First-principles data

At the hybrid DFT (HSE06) level, wurtzite Al0.75Sc0.25N with Zn on 12.5% of the cation sites and compensating vacancies on 4.17% of the N sites (stress-free, one quasi-random Al30Sc12Zn6N46 cell) (remark: not checked against measurements) shows a lattice constant a of 3.262 Å and a lattice constant c of 5.003 Å.

At the DFT (PBEsol) level, polar o-HfO2 with 6.25% of the cations replaced by Ba and 3.12% of the O sites left vacant as compensation (zero external stress, random alloy modelled by one Hf30Ba2O62 SQS) (remark: not checked against measurements) shows a lattice constant a of 5.273 Å, a lattice constant b of 5.016 Å and a lattice constant c of 5.102 Å.

According to DFT (r2SCAN), wurtzite AlN with Ca on 16.7% of the cation sites and V on 8.33% of the cation sites (stress-free, one quasi-random Al36Ca8V4N48 cell) (remark: not checked against measurements) has a lattice constant a of 3.222 Å and a lattice constant c of 5.108 Å.

At the DFT (r2SCAN) level, Pt2ScSi (Cmcm, orthorhombic) (axes a < c < b) shows a lattice constant a of 3.703 Å, a lattice constant b of 9.838 Å and a lattice constant c of 6.972 Å.

At the DFT-LDA level, Mg and Mo co-doped wurtzite AlN (12.5% and 4.17% of cation sites, respectively) (zero external stress, random alloy modelled by one Al40Mg6Mo2N48 SQS) (remark: not checked against measurements) shows a lattice constant a of 3.141 Å and a lattice constant c of 4.955 Å.

According to DFT (r2SCAN), polar o-ZrO2 with 6.25% of the cations replaced by Ga and 1.56% of the O sites left vacant as compensation ((001) epitaxial film, +1% biaxial strain, alloy modeled by one Zr30Ga2O63 SQS) (remark: not checked against measurements) has a lattice constant a of 5.333 Å, a lattice constant b of 5.112 Å and a lattice constant c of 5.063 Å.

At the DFT (r2SCAN) level, zinc blende Al0.67Sc0.33N with Ca on 2.08% of the cation sites and O on 2.08% of the anion sites (stress-free, one quasi-random Al31Sc16CaN47O cell) (remark: not checked against measurements) shows a lattice constant a of 4.553 Å.

According to DFT (r2SCAN), layered hexagonal (held flat) GaN with B on 4.17% of the cation sites (clamped to the wurtzite phase's (0001) plane at -1% biaxial strain, one quasi-random Ga46B2N48 cell) (remark: not checked against measurements) has a lattice constant a of 3.126 Å and a lattice constant c of 5.362 Å.

According to DFT (PBEsol), wurtzite ZnO with Mg on 66.7% of the cation sites ((0001) film at -1% biaxial strain, one quasi-random Mg32Zn16O48 cell) (remark: not checked against measurements) has a lattice constant a of 3.234 Å and a lattice constant c of 5.184 Å.

At the DFT-LDA level, polar o-ZrO2 with 3.12% of the cations replaced by Mg and 1.56% of the O sites left vacant as compensation ((001) epitaxial film, +2% biaxial strain, alloy modeled by one Zr31MgO63 SQS) (remark: not checked against measurements) shows a lattice constant a of 5.307 Å, a lattice constant b of 5.115 Å and a lattice constant c of 4.977 Å.

According to DFT (r2SCAN), Ca4Ge3Ni4 (Cmcm, orthorhombic) (a is the shortest and c the longest lattice vector) has a lattice constant a of 4.152 Å, a lattice constant b of 10.347 Å and a lattice constant c of 19.676 Å.

At the DFT (r2SCAN) level, GaN in the flat-layer P6_3/mmc-type hexagonal structure (planarity imposed), 8.33% of cation sites occupied by La (Ga44La4N48 SQS supercell, one configuration, coherent with wurtzite (0001) at -2% biaxial strain) (remark: not checked against measurements) shows a lattice constant a of 3.191 Å and a lattice constant c of 5.947 Å.

According to DFT (PBEsol), an anatase TiO2 supercell of 8 formula units with 1 B substituting for Ti and 1 F for O (lowest-energy configuration found, zero stress, space group P1, axes of the ideal anatase cell with a ≤ b) (remark: not checked against measurements) has a lattice constant a of 3.777 Å, a lattice constant b of 3.792 Å, a lattice constant c of 9.457 Å, a volume per formula unit of 33.85 Å³ and a largest deviation of a cell angle from 90° of 1.8 degrees.

According to RPBE, CaTl3 (Pm-3m, cubic) has a lattice constant a of 4.991 Å. When it is measured, a = 4.79 Å (L1_2).

According to DFT (r2SCAN), GaN in the flat-layer P6_3/mmc-type hexagonal structure (planarity imposed), 16.7% of cation sites occupied by Y (Ga40Y8N48 SQS supercell, one configuration, coherent with wurtzite (0001) at -2% biaxial strain) (remark: not checked against measurements) has a lattice constant a of 3.226 Å and a lattice constant c of 5.781 Å.

At the DFT (PBEsol) level, polar o-HfO2 with 3.12% of the cations replaced by Sr and 1.56% of the O sites left vacant as compensation ((111) epitaxial film, +1% biaxial strain, alloy modeled by one Hf31SrO63 SQS) (remark: not checked against measurements) shows a lattice constant a of 5.262 Å, a lattice constant b of 5.044 Å and a lattice constant c of 5.081 Å.

At the r2SCAN+rVV10 level, the rutile modification of TiO2 ((101) film strained 50% of the way to the lattice of MoO2, space group P1, the ideal rutile cell's axes) (remark: not checked against measurements; its symmetry isn't settled) shows a lattice constant a of 4.601 Å, a lattice constant b of 4.716 Å, a lattice constant c of 2.937 Å, a volume per formula unit of 31.85 Å³ and a largest deviation of a cell angle from 90° of 1.4 degrees.

At the DFT-LDA level, polar o-Hf0.25Zr0.75O2 with 3.12% of the cations replaced by Sr and 1.56% of the O sites left vacant as compensation (zero external stress, random alloy modelled by one Zr24Hf7SrO63 SQS) (remark: not checked against measurements) shows a lattice constant a of 5.216 Å, a lattice constant b of 5.012 Å and a lattice constant c of 5.046 Å.

According to DFT-LDA, an anatase TiO2 supercell of 8 formula units with 2 Y substituting for Ti and 2 Cl for O (most stable of the configurations tested, unstressed P-1 structure, axes as in ideal anatase with a ≤ b) (remark: not checked against measurements; functionals give different forms of the anatase cell) has a lattice constant a of 3.812 Å, a lattice constant b of 3.886 Å, a lattice constant c of 10.536 Å, a volume per formula unit of 38.56 Å³ and a largest deviation of a cell angle from 90° of 6.4 degrees.

At the DFT (r2SCAN) level, Sc-substituted AlN in the zinc blende structure, with a Sc cation site fraction of 50% (zero external stress, random alloy modelled by one Al24Sc24N48 SQS) shows a lattice constant a of 4.621 Å.

According to DFT (r2SCAN), gadolinium-doped wurtzite AlN (33.3% of cation sites) ((0001) epitaxial film, -1% biaxial strain, alloy modeled by one Al32Gd16N48 SQS) (remark: not checked against measurements) has a lattice constant a of 3.322 Å and a lattice constant c of 5.299 Å.

According to r2SCAN+rVV10, a perovskite superlattice with SrTiO3 and LaScO3 layered parallel to the (111) plane (1 and 1 cation planes in turn, stress-free, space group Pc, pseudocubic axes a ≤ b ≤ c) (remark: not checked against measurements) has a lattice constant a of 3.962 Å, a lattice constant b of 3.972 Å, a lattice constant c of 3.972 Å, a volume per formula unit of 62.52 Å³, a mean bond angle at the anions that join octahedra of 157.7 degrees and a largest deviation of a cell angle from 90° of 0.2 degrees.

At the DFT (r2SCAN) level, polar orthorhombic (Pca21) Hf0.5Zr0.5O2 with Gd on 3.12% of the cation sites and F on 1.56% of the anion sites (stress-free, one quasi-random Zr16Hf15GdO63F cell) (remark: not checked against measurements) shows a lattice constant a of 5.277 Å, a lattice constant b of 5.065 Å and a lattice constant c of 5.094 Å.

According to DFT (r2SCAN), antiperovskite InNSc3 has a lattice constant a of 4.455 Å. As measured, InNSc3 (Pm-3m) has a = 4.45 Å (powder).